DFT results

| Compound | Symmetry | Method | Result | observed |
|---|---|---|---|---|
| BaCu3Rh4O12 | Im-3, No. 204 | r2SCAN+U | Re(ε) at 633 nm 11; optical dielectric constant (imaginary part, 633 nm) 6.6 | - |
| Ti2NiPd9 | P4/mmm, No. 123 | r2SCAN | EFG V_zz (Ti) -0.22 ×10²¹ V/m²; Ti-site field-gradient asymmetry parameter 0.08; size of the Ti NMR quadrupolar coupling C_Q 1.34 MHz; highest nuclear quadrupole resonance frequency of titanium 0.286 MHz; EFG V_zz (Ni) 2.36 ×10²¹ V/m²; Ni-site field-gradient asymmetry parameter 0.77 | - |
| Ta5GaSn2 | I4/mcm | r2SCAN | reflectance at 450 nm 49 %; reflectance at 550 nm 50 %; reflectance at 633 nm 53 %; reflectance at 650 nm 53 % | - |
| Ba2In5As5 | Pnma, No. 62 | r2SCAN+rVV10 | cell volume per atom 28 Å³/atom | volume = 28.03 Å³/atom (293 K, diffraction) |